First-principles data

HSE06 hybrid DFT run on LaNiC2 in Amm2 finished: energy of formation = -0.3 eV per atom
optB88-vdW run on AlV4S8 in F-43m finished: spin moment of V = 1.08 μB
rev-vdW-DF2 run on Ta4AlC3 in P6_3/mmc, no. 194 finished: lattice constant a = 3.090 Å, lattice constant c = 24.627 Å [measured: a = 3.11, c = 24.12 Å (α (413 MAX phase))]
evGW0 run on Ca5(BO3)3F in Cm, no. 8, at the r2SCAN geometry finished: theoretical band gap = 7.7 eV
r²SCAN0 run on CsCl-type LaAg in Pm-3m finished: elastic constant C33 = 89.0 GPa, elastic constant C44 = 24.3 GPa, elastic constant C66 = 24.3 GPa [measured: C44 = 20.9 GPa (270 K, elastic constant measurement)]
HSE06 hybrid DFT run on Ba in Im-3m finished: isotropic shear modulus = 5.45 GPa, isotropic Young's modulus = 13.5 GPa, isotropic Poisson's ratio = 0.235, elastic constant C11 = 11.3 GPa, elastic constant C12 = 7.1 GPa, elastic constant C13 = 7.1 GPa [measured: shear modulus = 4.9 GPa (bcc), Young's modulus = 12.8 GPa (bcc, 300 K, annealed), Poisson's ratio = 0.28 (bcc), C11 = 12.6 GPa (single crystal), C12 = 8 GPa (single crystal)]
HSE06 hybrid DFT run on YPtSb in F-43m finished: lattice constant a = 6.558 Å [measured: a = 6.538 Å (MgAgAs type)]
revPBE run on β-Cs2SO4 (remark: without LO-TO splitting) finished: top optical phonon = 1072 cm⁻¹
LC-ωPBE run on CsGdCdSe3 in Cmcm, no. 63, lattice parameters and atomic positions from r2SCAN+rVV10 finished: theoretical band gap = 7.8 eV [measured: band gap = 2.6 eV (single crystal, (010) face)]
r²SCAN+D3 run on cubic diamond (C) finished: bulk modulus = 455 GPa [measured: bulk modulus = 443 GPa (diamond, polycrystal, CVD diamond)]
r²SCAN0 run on Cs5P5Se12 in P-4, no. 81 finished: lattice constant a = 14.160 Å, lattice constant c = 7.615 Å [measured: a = 13.968, c = 7.546 Å (292 K, diffraction)]
HSE06 hybrid DFT run on perovskite BaZrS3 in Pnma, on the r2SCAN+rVV10 structure finished: theoretical band gap = 1.8 eV [measured: band gap = 1.7 eV (distorted perovskite, powder, photoluminescence and diffuse reflectance)]
r²SCAN+D4 run on half-Heusler TiNiSb finished: energy of formation = -0.6 eV per atom
an optimally tuned hybrid with spin-orbit coupling run on cubic BaSnO3 in Pm-3m, on the r2SCAN structure finished: theoretical least direct gap = 3.50 eV [measured: smallest direct gap = 3.5 eV (single crystal, onset of direct absorption, approximate, ellipsometry)]
revPBE+D3 run on Pd finished: isotropic shear modulus = 56.4 GPa, isotropic Young's modulus = 155 GPa, isotropic Poisson's ratio = 0.373, elastic constant C11 = 246 GPa, elastic constant C12 = 182 GPa, elastic constant C13 = 182 GPa [measured: shear modulus = 50 GPa (fcc, 293 K), Young's modulus = 121 GPa, Poisson's ratio = 0.39 (polycrystal, 295 K), C11 = 222.13 GPa (single crystal, 293 K, ultrasonic), C12 = 176.1 GPa (0 K, adiabatic)]
r²SCAN-L run on B11 TiAu finished: energy of formation = -0.4 eV per atom
DFT (PBE) run on orthorhombic LaScO3 in Pnma, no. 62 finished: energy of formation = -3.5 eV per atom
B3LYP run on zircon-type DyVO4 (remark: 4f levels left out) finished: theoretical least direct gap = 4.78 eV [measured: optical gap = 3.72 eV (roughly, at an unstated temperature, by diffuse reflectance, on a polycrystal)]
PBE0 run on GaF3 in R-3c finished: lattice constant a = 5.081 Å, lattice constant c = 13.089 Å [measured: a = 5, c = 12.97 Å (VF3 type)]
r²SCANh run on Bi2MnTe4 in R-3m, no. 166 finished: energy of formation = -0.4 eV per atom
revPBE+D3 run on Cs3Cu2I5 in Pnma, no. 62 finished: volume = 42 Å³ per atom [measured: volume = 42.57 Å³/atom (diffraction)]
DFT (PBE) run on La3Se4 in I-43d, no. 220 finished: lattice constant a = 9.097 Å [measured: a = 9.048 Å (diffraction)]
r2SCAN meta-GGA run on hexagonal LaBr3 in P63/m finished: lattice constant a = 8.072 Å, lattice constant c = 4.508 Å [measured: a = 7.97, c = 4.51 Å (Y(OH)3 type)]
DFT (PBEsol) run on MoPt2-type VPt2 finished: spin moment of V = 0.00 μB